Sn3Se4 (space group Pbam), temperature: 300 by Boltzmann equation in the hybrid HSE06 (remark: k-mesh untested) → average κ_L at 300 K (HSE06, BTE) 1.54 W m-1 K-1, HSE06 lattice thermal conductivity along the least conductive direction at 300 K 0.89 W m-1 K-1, HSE06 anisotropy ratio (max/min) of the lattice thermal conductivity at 300 K 2.68
BiPtSe (space group P213) by PBEsol → electron-phonon resistivity ρ_e-ph at 300 K in the lowest-resistivity direction (SOC included) 50.84 micro-ohm cm, electrical resistivity anisotropy ratio (max/min) including spin-orbit coupling 1.00, phonon-limited resistivity at 77 K from the Ziman formula, including spin-orbit coupling 10.26 micro-ohm cm, phonon-limited (1/ρ)(dρ/dT) at T = 300 K (with SOC) 0.347 % per K, τ_Drude (300 K, SOC) 8.6 fs, PBEsol+SOC intraband plasma frequency 3.34 eV
Cd2CaP2 (space group P-3m1, No. 164), temperature: 300, carriers: electrons, doping: 19 by r2SCAN → best-to-worst-axis S²σ ratio at 300 K from AMSET, at the electron concentration that maximizes the best-axis S²σ 10.8, zT_max (n-type, 300 K, assumed κ_lat) 0.20, conduction-band deformation potential 4.2 eV, high-frequency dielectric constant used as input to AMSET 9.9, static relative permittivity supplied to AMSET 20.0
InS (space group P63/mmc, No. 194) by HSE06 → calculated E_g 1.59 eV; vs observed: InS (Pnnm): band gap 1.9 eV (single crystal, 300 K, optical measurements)
Sc3CBi (space group Pm-3m, No. 221) by r2SCAN → shear modulus G 72 GPa, modulus of elasticity in tension 175 GPa
Mg6Al7 (space group R-3m), temperature: 300 by Boltzmann equation in r2SCAN (remark: without scattering by electrons; metallic, and in good metals electrons carry most of the heat; the lattice part leaves out scattering by electrons, so may be too high) → κ_l,avg (300 K, phonon BTE, r2SCAN) 2.66 W m-1 K-1, minimum principal component of κ_ph(300 K) from the BTE at the r²SCAN level 2.44 W m-1 K-1, κ_L anisotropy (max/min) at 300 K from the r²SCAN phonon BTE 1.13
Ag2ZnSiS4 (space group Pc), (010) surface by r2SCAN → surface energy per unit area 0.28 J/m^2
pyrite-type RhO2 by r2SCAN → formation energy per atom -0.90 eV/atom; vs observed: RhO2 (P42/mnm): formation enthalpy -245 kJ/mol (extrapolated from measurements at 850 to 1,050 K, at 298 K, from a solid-state electrochemical cell's emf)
ZrOSe (space group P213), temperature: 300 by Boltzmann equation in the hybrid HSE06 → average κ_L at 300 K (HSE06, BTE) 8.42 W m-1 K-1, HSE06 Boltzmann-transport lattice thermal conductivity κ_l along the poorest-conducting direction at 300 K 8.42 W m-1 K-1, HSE06 Boltzmann-transport lattice thermal conductivity anisotropy (highest/lowest direction) at 300 K 1.00, average fractional linewidth Γ/ω at T = 300 K from the HSE06 phonon BTE 0.60 %, coherence fraction κ_C/κ_L at 300 K (HSE06, BTE) 2.00 %
Cd2Sn2As3P (space group C2) by HSE06 → formation energy per atom -0.18 eV/atom
Au3Mg5Ba (space group Cmcm, No. 63) by r2SCAN → formation energy per atom -0.54 eV/atom
Ce2Rb2S5 (space group Cmce, No. 64) by HSE06 → calculated minimum direct energy gap 1.46 eV
MgSn2O3 (space group Cmcm), (100) surface by r2SCAN+rVV10 → surface energy per unit area 0.22 J/m^2
GaAuTeS (space group Cc, No. 9) by phonons at Γ and the response to a field (r2SCAN+rVV10) → static relative permittivity supplied to AMSET 10.8, effective polar optical phonon energy 27 meV
SnRhLa (space group P-62m, No. 189) by r2SCAN → net magnetic moment μ 0.00 Bohr magnetons per atom
BaHo2NiO5 (space group Immm) by r2SCAN+U (remark: 4f moments left out) → largest site-resolved magnetic moment 1.60 Bohr magnetons, magnetic polarization J 0.00 T, magnetic energy difference ΔE = E_other − E_FM (lowest-energy other order) -59 meV per magnetic atom
CaSb4Te7 (space group P-3m1, No. 164) by HSE06+D3 → atomic volume 30.6 A^3/atom
delafossite AgInO2 (space group R-3m) by r2SCANh → calculated E_g 1.50 eV; vs observed: band gap 2.05 eV (3-layer polytype, powder, diffuse reflectance)
CdCu2GeTeSe3 (space group Cm, No. 8) by r2SCAN+rVV10 → formation energy per atom -0.34 eV/atom
RuCoSc4 (space group I422, No. 97) by r2SCAN → mass density 4.90 g cm⁻³, decomposition energy (negative if stable) 68 meV atom⁻¹, atomisation energy per atom 4.81 eV/atom, DOS(E_F) 0.85 per eV per atom
Zr3ScN4 (space group Cmmm, No. 65), spin-orbit: if heavy by r2SCAN → electrical resistivity of a square nanowire 8 nm wide at 300 K (r2SCAN, with any SOC correction) 24.3 micro-ohm cm
Ga3LaCaS7 (space group Cmm2, No. 35), (331) slab by r2SCAN+rVV10 → surface energy per unit area 0.74 J/m^2
ReCs6As4 (space group P63mc, No. 186) by r2SCAN+rVV10 → principal plasma energy ratio ħω_p,mid/ħω_p,max 0.49, flat-surface solar absorptance 76 %, daylight transmittance at a film thickness of 10 nm 67 %, LSPR quality factor −ε′/ε″ (λ = 633 nm) 0.00, R(633 nm) 16 %, reflectance difference between polarizations at 633 nm 4 points
orthorhombic ZnGeN2 (space group Pna21, No. 33), wavelength: 355, thickness: 2000, diameter: 50, bias: 3, gap: HSE06, bands: semilocal, electron mobility: 390 by a photodiode's simulation (drift-diffusion from r2SCAN and HSE06, with an input set by hand) (remark: with an input set by hand) → bandwidth (BW) as a photodiode 15.05 GHz, quantum efficiency η at λ = 355 nm 100 %, bandwidth-efficiency product 15.04 GHz, J_sat 1019.5 A/cm²
In2MgSe2S2 (space group R-3m, No. 166) by r2SCAN+rVV10 → lattice contribution to the thermal conductivity at 300 K, maximized over direction (Boltzmann equation, r2SCAN functional) 11.11 W m-1 K-1, lattice thermal conductivity relative to bulk for a grain size of 50 nm at 300 K (dispersion-corrected r2SCAN) 47.9 %
AgLiO (space group I4/mmm, No. 139) by TASK → calculated E_g 2.06 eV
SrZnO2 (space group Pnma) by evGW0 → calculated E_g 4.78 eV; vs observed: SrZnO2 (Pnma): band gap 3.95 eV (nanostructure, optical absorption edge)
Cu3KTe3 (space group R-3, No. 148) by HSE06 → formation energy per atom -0.37 eV/atom
Ba3BO3P (space group P63/mmc, No. 194), (10-12) slab by r2SCAN (remark: may be polar) → surface energy per unit area 0.93 J/m^2
Ni2Mn3O8 (space group C2/m) by r2SCANh → formation energy per atom -1.80 eV/atom
thortveitite-type In2Si2O7, (110) slab by r2SCAN+rVV10 → ionization potential 7.61 eV
Ho2RuZn3 (space group R-3m) by r2SCAN → formation energy per atom -0.45 eV/atom